First-principles data

formula  symmetry  theory  remark  result  measured
wurtzite gallium nitride  -  DFT (PBE)  -  cell parameter a 3.222 Å; c-axis length 5.246 Å  a = 3.188, c = 5.183 Å (wurtzite)
hcp lutetium  -  r2SCAN0  -  single-crystal elastic constant C33 129 GPa; single-crystal elastic constant C44 41.4 GPa; single-crystal elastic constant C66 37.0 GPa  C33 = 81.83 GPa (hcp, single crystal, 198 K), C44 = 26.79 GPa (hcp, single crystal, 300 K, adiabatic), C66 = 29.12 GPa (hcp, single crystal, 77.2 K)
RbTbSe2  R-3m, #166  BEEF-vdW  -  mean atomic volume 31.9 Å^3/atom  volume = 30.37 Å³/atom (153 K, diffraction)
Sr2ZnSn2OS6  P-421m, #113  r2SCANh  -  theoretical band gap 3.18 eV  band gap = 3.52 eV (tetragonal)
Sr3Cr2O8  R-3m  HSE06 hybrid DFT  -  theoretical band gap 2.30 eV  -
zirconium nickel tin half-Heusler  -  r2SCAN meta-GGA  -  mean atomic volume 19.1 Å^3/atom  volume = 19.04 Å³/atom (diffraction)
spinel tin nitride  Fd-3m, #227  optB88-vdW  -  cell parameter a 9.124 Å  a = 9.033 Å (powder X-ray diffraction)
hcp zinc  -  r2SCAN meta-GGA  the same as without the splitting, since it has no polar mode  frequency of the highest optical mode at Γ with LO–TO splitting 151 1/cm  -
wittichenite BiCu3S3  -  DFT (PBE)  the highest of several in any direction  LO phonon frequency at Γ 328 1/cm  -
NdIr2  Fd-3m, #227  MS2  -  mean atomic volume 18.1 Å^3/atom  volume = 18.33 Å³/atom (diffraction)
K2EuGeSe5  P21/c  r2SCANh  -  mean atomic volume 29.4 Å^3/atom  volume = 29.22 Å³/atom (167 K, diffraction)
rhombohedral titanium trifluoride  R-3c, #167  r2SCAN-L  -  ΔEf -3.48 eV atom⁻¹  formation enthalpy = -1435 kJ/mol, or -3.718 eV/atom (298 K)
zircon-type lutetium orthovanadate  I41/amd, #141  r2SCAN meta-GGA  -  frequency of the highest optical mode at Γ with LO–TO splitting 972 1/cm  -
cesium silver bismuth bromide double perovskite  -  r2SCANh  -  theoretical direct band gap 3.29 eV  Cs2AgBiBr6 (Fm-3m): smallest direct gap = 2.5 eV (film, optical absorption)
alpha-titanium silicon carbide  -  r2SCANh  -  mean atomic volume 11.9 Å^3/atom  volume = 11.89 Å³/atom (diffraction)
BeAl2O4 (beryllium aluminate)  Pnma, #62  SCAN  -  cell parameter a 9.381 Å; b 5.463 Å; c-axis length 4.414 Å  a = 9.415 Å (X-ray diffraction, on the paper's own axes)
Au (gold)  Fm-3m, #225  vdW-DF3-opt2  -  cell parameter a 4.122 Å  a = 4.079 Å (cubic, 300 K)
K3Ta2AsSe11  Cc  HSE06, corrected for spin-orbit coupling  -  theoretical band gap 2.02 eV  -
monoclinic tungsten dioxide  -  HSE06 hybrid DFT  -  total magnetic moment per atom 0.00 μB per atom  -
CaZn2P2  P-3m1, #164  r2SCAN+D4  -  mean atomic volume 18.8 Å^3/atom  volume = 19.31 Å³/atom (diffraction)
LiNb3O8 (lithium triniobate)  P21/c, #14  r2SCAN meta-GGA  of the electrons alone, at long wavelengths  optical refractive index 2.27; double refraction 0.105  -
BaMnO3 (barium manganite)  P63mc, #186  PBE+U  -  static dielectric constant κ 22.1  -
Pd3Si  Pnma, #62  OFR2  -  mean atomic volume 14.3 Å^3/atom  -
BaZnF4  Cmc21  r2SCAN0  -  bulk elastic modulus 64 GPa  -